monoclinic Nb₂TiVO₈ (Cm, monoclinic) was studied in DFT (PBE), where its near-Fermi-level density of states (DOS, window half-width ≈ 0.4 eV) equals 0.391 states/eV per atom, its spin polarisation near the Fermi level equals 63.52 % and its highest spin moment of any atom equals 1.647 Bohr magnetons.

Within DFT (PBE), rock-salt ZrC (Fm3̄m, cubic) (under an applied pressure of 15 GPa) (remark: without LO-TO splitting) is found to have an ω_max(Γ) of 474 cm^-1. In experiments on ZrC (Fm-3m) at ambient pressure, the zone-centre TO phonon is 13 THz, or 434 cm⁻¹ (zone-centre optical mode, TO and LO not distinguished).

rutile TiO₂ was studied in DFT (PBE), where its calculated direct gap Eg,dir equals 1.786 eV. When it is measured, the smallest direct gap is 3.2 eV (rutile).

Within r2SCAN meta-GGA, β-tin-type InSb (I4̄m2, tetragonal) is found to have a volume per atom of 27.5 Å³/atom. In experiments on InSb (F-43m), the volume is 33.98 Å³/atom (diffraction).

monoclinic In₄PO₄I (C2/m, monoclinic) (uniaxial [100] strain of +2%) was studied in r2SCAN meta-GGA, where its lattice parameter a equals 13.20 Å, its unit-cell parameter b equals 3.686 Å, its c-axis length equals 8.264 Å, its density ρ equals 5.936 g/cm^3, its mean nearest-neighbor separation equals 2.267 Å and its smallest first-neighbour distance of phosphorus equals 2.657 Å.

Within WC, MgZn2-type ZrRe₂ is found to have a near-Fermi-level density of states (DOS, window half-width ≈ 0.4 eV) of 0.950 states/eV per atom.

Within DFT (PBEsol), Sr2HfTiO6 (C2/m) is found to have a volume per atom of 12.6 Å³/atom.

rock-salt NaBr (Fm3̄m, cubic) ((001) plane strained biaxially by -2.4%) was studied in LAK, where its volume per atom equals 24.7 Å³/atom. As measured, unstrained NaBr (Fm-3m) has a volume of 26.64 Å³/atom (diffraction).